Simulation summary

MgPbZnSe3 (P3m1) by r2SCAN meta-GGA => lowest optical phonon at the zone centre (negative if imaginary) 13.32 cm⁻¹
PrAlSe2 (Pm), at the lattice parameters of PrGaSe2 by HSE06 hybrid DFT => largest spin moment on one atom 1.916 μB
LiBO2 (C2/c) by MACE-MPA-0+D3(BJ) (machine-learned potential) => formation energy -2.48 eV/atom; vs measured: LiBO2 (P21/c): formation enthalpy -246.7 kcal/mol (298 K)
MnCu8 (I4/mmm) by DFT (PBEsol) (remark: not the ground state) => formation energy 0.06 eV/atom
Ba2NiHg (R3m) by PET-OMat-S (machine-learned potential) => lowest optical phonon at the zone centre (negative if imaginary) 49.78 cm⁻¹
BaMgAu2Zn (I-4m2) by DFT (PBEsol) => resistivity times mean free path, ρλ (in the basal plane) 14.38 10⁻¹⁶ Ω m², resistivity times mean free path, ρλ (along c) 24.28 10⁻¹⁶ Ω m², Poisson's ratio (Hill average) 0.350, longitudinal speed of sound in a polycrystal 3.084 km/s, transverse speed of sound in a polycrystal 1.481 km/s, elastic Debye temperature 174.0 K
Eu2CdBi2 (Cmc21) by HSE12s (remark: doubtful: it relaxed to a cell whose proportions differ from the given one's by over 8%) => net magnetic moment 2.80 μB/atom
Ba2N2F (C2/c) by HSE06 hybrid DFT => volume 20.1 Å³/atom
Zr5C2N3 (P-6m2) by r2SCAN meta-GGA => phonon-limited resistivity at 300 K 61.2 μΩ cm
VGa (Cmcm), -0.75% biaxial strain in the (001) plane by DFT (PBEsol) => volume 13.6 Å³/atom
Fe2CoGa (F-43m) by MS2 => computed band gap 0.00 eV
Li3UO4 (I4/mmm), uniaxial [100] strain of +2% by DFT (PBEsol) => lowest optical phonon at the zone centre (negative if imaginary) 141.7 cm⁻¹
BaCuZnAl (R3m) by r2SCAN meta-GGA => density of states within about 0.2 eV of the Fermi level 0.566 states/eV per atom, mean Fermi velocity 4.749 10⁵ m/s, Drude plasma energy (mean over directions) 4.537 eV, Drude plasma energy (in the basal plane) 5.089 eV, Drude plasma energy (along c) 3.157 eV, resistivity times mean free path, ρλ (mean over directions) 16.65 10⁻¹⁶ Ω m²
In2AlGaAs2Sb2 (Pm), +3% biaxial strain in the (001) plane, other dimensions held by PET-OMAD-S (machine-learned potential) => lowest optical phonon at the zone centre (negative if imaginary) 45.40 cm⁻¹
GaAl4As2P3 (I-4m2) by TM (remark: doubtful) => mean electron effective mass 0.35 m_e
In5PAs2Sb2 (Imm2) by HSE06 hybrid DFT => formation energy -0.28 eV/atom
ordered Sr0.75Ba0.25S (Pm-3m) by r2SCAN meta-GGA => volume 29.1 Å³/atom
Ti6AlSn (P4/mmm) by DFT-LDA => density of states within about 0.2 eV of the Fermi level 1.144 states/eV per atom
InS (Fmm2) by rVV10 => volume 27.6 Å³/atom; vs measured: InS (Pnnm): volume 23.29 Å³/atom (diffraction)
CdI2-type HfSe2, uniaxial [11-20] strain of -1.6% by r2SCAN+D3(BJ) => lattice constant a 3.738 Å, lattice constant c 6.216 Å, density 7.501 g/cm³, mean distance to the nearest neighbour 2.653 Å, shortest distance from Se to its first shell of neighbours 2.653 Å, longest distance from Se to its first shell of neighbours 2.666 Å; vs measured: unstrained HfSe2 (P-3m1): a = 3.75, c = 6.16 Å (X-ray diffraction), density 7.46 g/cm³
V5FeRu2 (Cmmm) by AM05 => density of states within about 0.4 eV of the Fermi level 1.116 states/eV per atom
Mg2Ga2S3Te2 (P-3m1) by HLE17 => hole mass (harmonic mean over directions) 0.348 m_e
CdZn3Se3Te (P3m1), +1.5% uniaxial deformation along [11-20], cell otherwise fixed by optPBE-vdW => energy relative to the unstrained cell 1.032 meV/atom, uniaxial stress, positive in tension 0.990 GPa
BaY2Se3 (P-3m1) by DFT (PBEsol) => computed band gap 0.00 eV